Compound; Symmetry; measured; Method; Elastic shear modulus [GPa]; E [GPa]
In6Se7; P21/m; -; r2SCAN meta-GGA; 19; 50
Gd2Co2AlC; Immm, #71; -; r2SCAN meta-GGA; 38; 103
Y5In2O; Pnma, #62; -; r2SCAN meta-GGA; 33; 83
Zr2CdAl; P4/mmm, #123; -; r2SCAN meta-GGA; 37; 99
La3ZnN; Pm-3m, #221; -; r2SCAN meta-GGA; 37; 94
NbIn31P32; P-43m; -; r2SCAN meta-GGA; 34; 87
Tl2Cu2Zr3Se8; C2/m; -; r2SCAN+rVV10; 23; 58
KAsO2NH; R-3; -; r2SCAN meta-GGA; 16; 40
ZrMnRh2; P4/mmm; -; r2SCAN meta-GGA; 75; 198
cadmium metagermanate ilmenite; -; -; r2SCAN+rVV10; 62; 167
SrAgSn3; I4mm; -; r2SCAN+rVV10; 11; 30
Rb3Mg2Cl7; I4/mmm, #139; -; r2SCAN+rVV10; 14; 36
Ca2Ni3; Cmce, #64; -; r2SCAN meta-GGA; 34; 88
olivine-type lithium cobalt phosphate; -; Young's modulus = 106 GPa (polycrystal, 98% dense, nanoindentation); r2SCAN+U; 55; 140
Ti5O8; P1, #1; -; r2SCAN meta-GGA; 91; 239
Ba2Pd2Ge; Fdd2, #43; -; r2SCAN+rVV10; 20; 53